First-principles data

SrLaNbVO₆ (Pc) by r2SCAN+U => magnetic moment 0.00 Bohr magnetons per atom
KTiAs (P4/nmm), (001) surface by r2SCAN+rVV10 => specific surface energy 0.15 J m-2
LiH (F-43m) by HISS => calculated electronic band gap at the HISS level 5.78 eV, offset of the lowest direct gap above the band gap calculated with HISS 1.20 eV
AlWO4 (C2/m) by first-order quasi-harmonic phonons in HSE06 (with r2SCAN's k-mesh correction) => HSE06 volume at 300 K including vibrational effects 9.92 A^3/atom, degree of cancellation of the positive part of the thermal expansion by negative-γ phonon modes at 300 K with the HSE06 hybrid functional 1 %; vs experiment: volume 9.78 Å³/atom (diffraction)
MgZnSi2N4 (P21) by DFT-r2SCAN => shear modulus G 120 GPa, elastic modulus (E) 300 GPa
ferric titanate (C2/c) by r2SCAN+U => min. optical phonon freq. (Γ point) 95 cm⁻¹
bismuth oxytelluride (I4/mmm), gap: own, wavelength: 365, period: 100, width: 30, height: 150 by r2SCAN, with independent particles => n (film, λ = 365 nm) 3.51, k (film, λ = 365 nm) 2.34
Cs₂KTlF₆ (Fm3̄m) by r2SCAN+rVV10 => ρ 5.12 g cm⁻³, energy above the convex hull of competing phases -35 meV/atom, cohesive energy of the solid 3.75 eV atom⁻¹
CaHgO₂ (Cmcm) by r2SCAN0, of the electrons alone, at long wavelengths => RI 1.730, n_max − n_min 0.124
Hf₅Zr₇N₁₆ (Amm2), (100) surface by DFT-r2SCAN => ionization energy 5.30 eV
Rb₂InAlSn₄ (P2₁), temperature: 300 by Boltzmann equation in r2SCAN => directionally averaged lattice thermal conductivity κ_L at 300 K from the r2SCAN phonon BTE 0.95 W/(m K), worst-direction phonon thermal conductivity k_ph at 300 K (Boltzmann transport, r2SCAN) 0.88 W/(m K), anisotropy factor κ_lat(max)/κ_lat(min) at T = 300 K from the BTE with the r2SCAN meta-GGA 1.12, mean relative phonon linewidth at 300 K (BTE, r2SCAN) 2.57 %, Wigner coherence term as a fraction of the total lattice thermal conductivity at 300 K (r2SCAN, Boltzmann transport) 12.48 %
FeNi (I4₁/amd) by DFT-r2SCAN => ρ 8.42 g cm⁻³, energy above the convex hull of competing phases 47 meV/atom, total density of states (TDOS) at E_F 0.82 per eV per atom; vs experiment: FeNi (tetrataenite, P4/mmm): density 8.28 g/cm³
Y₂Hf₂N₃ (C2/m) by DFT-r2SCAN => atomic volume 15.1 A^3/atom
Zr2N (P42/mnm) by DFT-PBEsol => magnetic moment 0.00 Bohr magnetons per atom
Zn3BeS4 (R3m) by r2SCANh => high-frequency dielectric constant 5.10, min. optical phonon freq. (Γ point) 61 cm⁻¹, maximum phonon frequency ω_max at Γ (with NAC) 628 cm⁻¹
Be₃SiAs₂Se₂ (Pmc2₁) by r2SCAN+rVV10 => bulk modulus B_0 83 GPa
CaW4C4 (I4/m), (120) surface by DFT-PBEsol => specific surface energy 2.29 J m-2
Sr3Ta2O8 (C2/c) by DFT-r2SCAN => shear modulus G 39 GPa, elastic modulus (E) 103 GPa
ScCoAl₂ (Cmcm) by DFT-r2SCAN => atomic volume 15.7 A^3/atom
Be₃SiO₅ (P2₁) by DFT-HSE06 => calculated E_g 8.29 eV
Γ phase (Fe₄Zn₉) by r2SCAN+DMFT at 600 K with a fixed double counting => change in resistivity ρ on lowering the assumed scattering rate from Γ to Γ/10 1 %, paramagnetic-state electron thermal conductivity at 600 K from dynamical mean-field theory 9.2 W/(m K)
Pb₂PoTe (R3̄m), temperature: 300, bands: hse06, carriers: holes, doping: 19 by strained cells' stresses (r2SCAN+rVV10) => longitudinal (P-wave) modulus fed into AMSET 78 GPa
La₂Be₃SiB₄O₁₄ (P1) by DFT-r2SCAN => ρ 4.63 g cm⁻³, energy above the convex hull of competing phases 26 meV/atom, cohesive energy of the solid 6.73 eV atom⁻¹
CuZn3InS5 (P1) by HSE06 with spin-orbit coupling where it matters, at 300 K => hole density-of-states effective mass (HSE06) 1.43 m₀
nitryl fluoride (Aea2), (010) surface by r2SCAN+rVV10 => specific surface energy 0.08 J m-2
MoGeSi (P4/nmm) by DFT-r2SCAN => magnetic moment 0.00 Bohr magnetons per atom
Bi₂NiO₄ (P4/ncc), temperature: 600, bands: hse06, carriers: holes, doping: 19 by strained cells' levels (r2SCAN, without spin-orbit coupling) => deformation potential E_def of the valence band 1.5 eV
Nb₁₂SnGe₃ (Fm3̄) by DFT-r2SCAN => bulk modulus B_0 180 GPa
Ta4Be2C5 (P-3m1), start: PBEsol by G0W0 from PBEsol => electron lifetime at 2 eV (G0W0 on PBEsol) 10.7 fs, PBEsol+G₀W₀ inelastic mean free path (IMFP) of 2 eV electrons 5.4 nm, G0W0/PBEsol hot-hole lifetime at 2 eV 14.0 fs, hot-hole inelastic scattering length at 2 eV by G0W0 starting from PBEsol 7.1 nm, PBEsol+G₀W₀ inelastic mean free path (IMFP) of 5 eV electrons 1.5 nm
SnGe₂Te₃ (P3m1) by HSEsol => calculated minimum direct energy gap 0.77 eV, ρ 6.40 g cm⁻³, energy above the convex hull of competing phases 20 meV/atom
strontium gallate (P2₁/m), (101) surface by DFT-r2SCAN => specific surface energy 0.92 J m-2
Cu2AuPSe4 (I-42m), (101) surface by DFT-r2SCAN => ionization energy 5.00 eV